Computed values

1. Zr<sub>5</sub>Bi<sub>3</sub>Sb (#193): MACE-MPA-0 (machine-learned potential) B<sub>0</sub> 99 GPa
2. Cs<sub>2</sub>ZrF<sub>4</sub>Cl<sub>2</sub> (#123): DFT (PBE) (remark: doubtful) volume per atom 27.6 Å^3/atom
3. Au<sub>2</sub>AlPbO<sub>4</sub> (#187), ε<sub>biax</sub> = +1% in the (0001) plane: DFT (PBE) mean density of states in a window of roughly ±0.4 eV centred on E<sub>F</sub> 0.243 states/eV per atom, energy difference ΔE with respect to the unstrained lattice 1.019 meV/atom, mean biaxial stress (tension positive) 1.344 GPa
4. HfSnO<sub>4</sub> (#65), ε<sub>biax</sub> = +2% in the (001) plane: HSE06@PBE calculated E<sub>g</sub>^dir 3.989 eV
5. BiAsSe<sub>2</sub>Te, two-dimensional structure, +2% in-plane biaxial strain: DFT (PBE) calculated E<sub>g</sub>^dir 1.077 eV
6. ScAlN<sub>2</sub> (#123), ε<sub>biax</sub> = -1% in the (001) plane: DFT (PBE) energy difference ΔE with respect to the unstrained lattice 2.875 meV/atom, mean biaxial stress (tension positive) -4.473 GPa
7. HfPtSi (F-43m), +2% uniaxial strain along [001]: DFT (PBE) energy difference ΔE with respect to the unstrained lattice 2.890 meV/atom, axial stress under uniaxial loading (tensile positive) 2.475 GPa
8. Pt<sub>3</sub>Cu<sub>3</sub>Si<sub>2</sub> (#47): PET-OMat-S (machine-learned potential) B<sub>0</sub> 185 GPa
9. GeSi<sub>2</sub> (#119), under biaxial strain of +1% in the (001) plane, other dimensions fixed: MACE-MPA-0 (machine-learned potential) energy difference ΔE with respect to the unstrained lattice 2.315 meV/atom, mean biaxial stress (tension positive) 1.700 GPa
10. ScSb<sub>2</sub>S<sub>4</sub>I (#123): optB86b-vdW volume per atom 31.5 Å^3/atom
11. Hf3GeO8 (Pm-3m): PBE+U calculated energy band gap 0.00 eV
12. Zn<sub>4</sub>S<sub>3</sub>Te (#156): r²SCAN+D3(BJ) Hill shear modulus 32.54 GPa, modulus of elasticity (Hill average) 84.75 GPa, C<sub>11</sub> 117.4 GPa, C<sub>12</sub> 51.64 GPa, C<sub>13</sub> 40.52 GPa
13. HfSiO<sub>4</sub> (#216), ε<sub>biax</sub> = +2% in the (001) plane: HSE06@PBE calculated E<sub>g</sub>^dir 6.290 eV
14. B2 TiOs (#221): rSCAN volume per atom 14.6 Å^3/atom; vs experiment: volume 14.61 Å³/atom (diffraction)
15. Mg<sub>2</sub>SSe (#115), ε<sub>biax</sub> = +1.2% in the (001) plane: DFT (PBEsol) calculated E<sub>g</sub>^dir 2.612 eV
16. CdI2-type HfS<sub>2</sub>, ε<sub>biax</sub> = -3% in the (0001) plane: PBE+D3(BJ) (remark: without LO-TO splitting) highest-frequency Γ mode without LO–TO splitting 350 cm-1; vs experiment: unstrained HfS2 (1T, P-3m1): highest zone-centre phonon 340.2 cm⁻¹ (300 K, Raman scattering)